Task: estimate the HSEsol+SOC result for Cd$_3$Zn$_4$Te$_7$ in No. 160.
Answer: mean atomic volume 30.5 A^3/atom

When Fe3O4 (Fd-3m) at ambient pressure is measured, the volume is 10.56 Å³/atom (diffraction).
Q: What does GGA-PBEsol give for magnetite (iron(II,III) oxide) in No. 227 (at 15 GPa) (remark: doubtful: the run may have ended in a false, metastable or unconverged electronic or spin state)?
A: The mean atomic volume is 8.8 A^3/atom.

Q: What does DFT-LDA give for ordered ZnS$_{0.25}$Se$_{0.75}$ in No. 215 (at 4 GPa)?
A: The mean atomic volume is 19.7 A^3/atom.

Task: estimate the GGA-PBEsol result for BeCd4S2Se3 in Imm2.
Answer: mean atomic volume 24.2 A^3/atom

Task: estimate the r²SCAN-L result for MgPt$_2$In in No. 139 (-1.5% biaxial strain in the (001) plane).
Answer: mean atomic volume 16.6 A^3/atom

Experimentally, Cu2As (P4/nmm) has a volume of 14.21 Å³/atom (diffraction).
Q: What does GGA-PBEsol give for Cu$_2$As in No. 129?
A: The mean atomic volume is 13.7 A^3/atom.

Task: estimate the r2SCAN meta-GGA result for Rb2ScInI4Br2 in P-1.
Answer: mean atomic volume 42.2 A^3/atom

Q: What does r²SCAN+D3(BJ) give for MgAg$_2$SiS$_4$ in No. 121 (at 1 GPa)?
A: The mean atomic volume is 21.0 A^3/atom.

Q: What does EAM (force field) give for Zr$_4$TaAl in No. 38?
A: The mean atomic volume is 21.8 A^3/atom.

Q: What does LAK give for MnPd$_2$Pb in No. 225 (+2.4% biaxial strain in the (001) plane)?
A: The mean atomic volume is 19.0 A^3/atom.

Task: estimate the DFT-LDA result for InGa$_2$Te$_2$ in No. 160.
Answer: mean atomic volume 25.3 A^3/atom

Q: What does r2SCAN meta-GGA give for Na$_2$RaSiS$_4$ in No. 121?
A: The mean atomic volume is 25.4 A^3/atom.

As measured, B6Si (Pm-3m) has a volume of 10.06 Å³/atom (diffraction).
Task: estimate the HSE06 hybrid DFT result for B$_6$Si in No. 166.
Answer: mean atomic volume 9.3 A^3/atom

Task: estimate the vdW-DF-cx result for SrCdIn in C2/m.
Answer: mean atomic volume 28.5 A^3/atom

Task: estimate the MACE-MPA-0 (machine-learned potential) result for Nb3VRu2 in Pm.
Answer: mean atomic volume 15.9 A^3/atom

Task: estimate the PET-OMat-S (machine-learned potential) result for Ti3Ni2PdGe3 in Amm2.
Answer: mean atomic volume 14.6 A^3/atom

Q: What does HISS give for PbRuTeO$_6$ in No. 149?
A: The mean atomic volume is 14.1 A^3/atom.

Q: What does GGA-PBEsol give for MgIn2SnN4 in I-42m?
A: The mean atomic volume is 14.7 A^3/atom.

Q: What does PET-OMat-S (machine-learned potential) give for LiCd$_2$GaS$_4$ in No. 121?
A: The mean atomic volume is 23.3 A^3/atom.

Task: estimate the r2SCAN meta-GGA result for NbHf3C4 in Pmmm.
Answer: mean atomic volume 12.1 A^3/atom

Q: What does r2SCAN meta-GGA give for BaLa$_2$O$_4$ in No. 227?
A: The mean atomic volume is 20.6 A^3/atom.

Experiment gives CaGe2Al2 (P-3m1) a volume of 21.68 Å³/atom (293 K, diffraction).
Q: What does PET-OMat-S (machine-learned potential) give for CaGe$_2$Al$_2$ in No. 129?
A: The mean atomic volume is 21.6 A^3/atom.

Q: What does r2SCAN meta-GGA give for Nb2AuC in R-3m (+1.5% biaxial strain in the (10-10) plane)?
A: The mean atomic volume is 15.3 A^3/atom.

Q: What does CHGNet 0.3.0 (machine-learned potential) give for ordered FeAl$_{1.5}$Ga$_{0.5}$ in No. 5 (+0.5% biaxial strain in the (001) plane)?
A: The mean atomic volume is 13.1 A^3/atom.

Task: estimate the r2SCAN meta-GGA result for ordered In$_{0.6}$Ga$_{0.2}$Al$_{0.2}$As in No. 8.
Answer: mean atomic volume 26.1 A^3/atom

Task: estimate the BEEF-vdW result for CaPAs in No. 11.
Answer: mean atomic volume 22.6 A^3/atom

Q: What does DFT-LDA give for TiSiC$_2$ in No. 115?
A: The mean atomic volume is 11.4 A^3/atom.

Task: estimate the optB88-vdW result for Pb$_3$SnSe$_4$ in No. 65.
Answer: mean atomic volume 30.1 A^3/atom

Task: estimate the r2SCAN meta-GGA result for HfTiC in No. 69.
Answer: mean atomic volume 13.1 A^3/atom

Experimentally, unstrained VB (Cmcm) has a volume of 9.16 Å³/atom (295 K, diffraction).
Task: estimate the PET-OMAD-S (machine-learned potential) result for CrB-type vanadium monoboride (+1.2% biaxial strain in the (100) plane).
Answer: mean atomic volume 9.0 A^3/atom

Experiment gives InN (P63mc) a volume of 15.39 Å³/atom (diffraction).
Task: estimate the TM result for B1 indium nitride.
Answer: mean atomic volume 12.7 A^3/atom

In experiments on unstrained LiZnP (F-43m), the volume is 16.08 Å³/atom (diffraction).
Task: estimate the PBEsol+D3 result for LiZnP in F-43m (-2% biaxial strain in the (111) plane).
Answer: mean atomic volume 14.5 A^3/atom